DFT results

B3LYP predicts that tremolite Ca2H2Mg5O24Si8 has a calculated band gap of 7.1 eV.
HSEsol gives LaNiO2 [P4/mmm, no. 123] a formation energy from the elements of -2.5 eV atom⁻¹.
r2SCAN+D4 gives YB6 [Pm-3m] an incompressibility of 182 GPa. In the lab, it shows a bulk modulus of 165.9 GPa (cubic CaB6-type, 300 K, synchrotron X-ray diffraction in diamond anvil cell).
LAK predicts that β-AgI has a calculated band gap of 1.9 eV. In the lab, it shows a band gap of 2.8 eV (wurtzite, 300 K).
MS2 predicts that chalcopyrite GeP2Zn [I-42d, no. 122] has a second-order elastic constant C33 of 139 GPa, a second-order elastic constant C44 of 71.2 GPa and a second-order elastic constant C66 of 70.6 GPa.
revTPSS gives NaNO2 [Imm2] a lattice parameter along the a axis of 3.637 Å, a unit-cell parameter b of 5.451 Å and a c-axis length of 5.584 Å. Experiment gives it a = 3.502, b = 5.379, c = 5.521 Å (30 K, diffraction, on the paper's own axes).
PBEsol predicts that CuLaOSe [P4/nmm, no. 129] has a lattice parameter along the a axis of 4.016 Å and a c-axis length of 8.640 Å. As measured, CuLaOSe (P4/nmm) has a = 4.067, c = 8.797 Å (powder, X-ray diffraction).
vdW-DF2 gives B3Cr5 [I4/mcm, no. 140] a Cr spin magnetic moment m_s of 0.00 μ_B.
PBEsol gives Li2O [Fm-3m, no. 225] a formation energy from the elements of -1.9 eV atom⁻¹. Experiment gives it a formation enthalpy of -599.1 kJ/mol (anti-CaF2 type).
r2SCAN+D4 gives ZnB12O14(OH)10 [P21/c] a volume of 9 Å3/atom. Experimentally, it has a volume of 8.94 Å³/atom (296 K, diffraction).
revTPSS gives Hf3Si2 [P4/mbm, no. 127] a lattice parameter along the a axis of 6.986 Å and a c-axis length of 3.607 Å. As measured, Hf3Si2 (P4/mbm) has a = 7 Å (U3Si2 type).
PBE gives AsK3S11Ta2 [Cc, no. 9] a lattice parameter along the a axis of 14.610 Å, a unit-cell parameter b of 12.985 Å, a c-axis length of 9.714 Å and a lattice parameter β of 98.85 deg.
PBE0 gives LaRh [Cmcm, no. 63] a lattice parameter along the a axis of 3.974 Å, a unit-cell parameter b of 11.320 Å and a c-axis length of 4.196 Å.
LDA predicts that F5Nb [C2/m, no. 12] has a lattice parameter along the a axis of 9.241 Å, a unit-cell parameter b of 13.988 Å, a c-axis length of 4.801 Å and a lattice parameter β of 98.69 deg. Experiment gives it a = 9.627, b = 14.456, c = 5.128 Å (293 K, powder XRD, on the paper's own axes).
HSEsol gives half-Heusler HfPdSn [F-43m] a calculated E_g^dir of 1.76 eV.
DD-RSH-CAM with spin-orbit coupling gives orthorhombic perovskite HfO3Sr [Pnma, no. 62] (single point on the r2SCAN geometry) a calculated band gap of 7.2 eV. In the lab, HfO3Sr (Pnma) shows a band gap of 6.1 eV (film, spectroscopic ellipsometry).